[DFT-r2SCAN] Mg5S4Te in I-4m2, +1.5% biaxial strain in the (001) plane: E_strain = 1.524 meV per atom, average in-plane normal stress (+ tensile, − compressive) = 0.646 GPa
[DFT-r2SCAN] Zn5SSe2Te2 in R3m: min. optical phonon freq. at Γ (imag. as negative) = -74.74 cm-1
[optB88-vdW] niobium ruthenium zinc germanide (NbRu4Zn2Ge) in P4/mmm: near-Fermi-level density of states (DOS, window half-width ≈ 0.2 eV) = 0.809 states/eV per atom
[DFT-PBEsol] Ti8Si5C in I-4: E_f = -0.66 eV/atom
[DFT-HSE06] La2Zn2AsSbO2 in P4mm, +2.4% biaxial strain in the (001) plane, other dimensions held: min. optical phonon freq. at Γ (imag. as negative) = 43.56 cm-1
[DFT-PBEsol] Cd2Hg2Se3S in C2: K_0 = 54 GPa
[BEEF-vdW] strontium tin oxide (SrSnO2) in Pmmn (remark: doubtful): CBM effective mass = 0.79 m_e
[MACE-MPA-0 (machine-learned potential)] TaNbWMo in I4/mmm, -1.5% biaxial strain in the (001) plane, other dimensions held: min. optical phonon freq. at Γ (imag. as negative) = 130.2 cm-1
[r2SCAN+D3(BJ)] V2PtS4Se2 in C2/m: average distance from the V site to its 6 nearest neighbors = 2.404 Å
[DFT-HSE06] cesium sodium arsenide (Cs3Na3As2) in R-3m: E_f = -0.37 eV/atom
[DFT-HSE06] intermetallic Ti4CoIrAl4 in P-1: magnetic moment per atom = 0.27 μ_B/atom
[TASK] LaLu3Te4F4 in Imm2: harmonic mean of the directional hole effective masses = 0.446 m_e
[DFT-PBEsol] cubic potassium metatantalate, starting from the Pm-3m structure: K_0 = 204 GPa; vs measured: bulk modulus 230 GPa
[PET-MAD-S 1.6 (machine-learned potential)] strontium tantalum nitride (SrTaN2) in R-3m: cell volume per atom = 13.3 Å^3/atom
[DFT-r2SCAN] AlBAs2 in P-4m2, -1% equibiaxial strain in (001): computed VBM–CBM gap = 0.86 eV
[r2SCAN+D3(BJ)+SOC] RbTaSCl4 in C2 (remark: doubtful): harmonic mean of the directional hole effective masses = 2.890 m_e
[PET-MAD-S 1.6 (machine-learned potential)] In6AlAs6Sb in R3m, at a pressure of 2 GPa: min. optical phonon freq. at Γ (imag. as negative) = 23.10 cm-1
[HISS+SOC] Ag2HgSiS4 in I-42m: computed VBM–CBM gap = 2.14 eV
[DFT-r2SCAN] CoSn2 in I4/mcm, +3% uniaxial strain along [110]: cell volume per atom = 18.3 Å^3/atom; vs measured: unstrained CoSn2 (I4/mcm): volume 18.42 Å³/atom (diffraction)
[DFT-r2SCAN] MgCdZnSe2S in P1: CBM effective mass = 0.17 m_e
[PET-MAD-S 1.6 (machine-learned potential)] FrKCl2 in R-3m: K_0 = 15 GPa
[DFT (LDA)] intermetallic Ti2WNi in Fm-3m: E_f = -0.21 eV/atom
[DFT-r2SCAN] La4Ga2Si5Ge in C2: cell volume per atom = 22.5 Å^3/atom
[WC] intermetallic LaAuCu4 in F-43m: E_f = -0.28 eV/atom
[SevenNet-0 (machine-learned potential)] Ge4S7O in P1: K_0 = 15 GPa
[DFT-r2SCAN] titanium silicide (Ti2Si3) in P6_3/mmc: cell volume per atom = 16.6 Å^3/atom
[DFT-PBEsol] yttrium palladium zinc oxide (Y2PdZnO6) in R-3: computed VBM–CBM gap = 1.68 eV
[DFT-r2SCAN] HgZnS2 in I-42d: harmonic mean of the directional hole effective masses = 0.286 m_e
[DFT-HSE06] MgHg4S4Se in R3m: computed min. direct gap = 0.781 eV
[DFT-PBEsol] Ca2Mg2PAsI2 in P2/m: E_f = -1.17 eV/atom
[TPSS] Ag2RhCu in P4mm: magnetic moment per atom = 0.14 μ_B/atom
[DFT (LDA)] Pb4SnS3Se2 in Imm2, -1% equibiaxial strain in (100): E_strain = 1.971 meV per atom, average in-plane normal stress (+ tensile, − compressive) = -1.211 GPa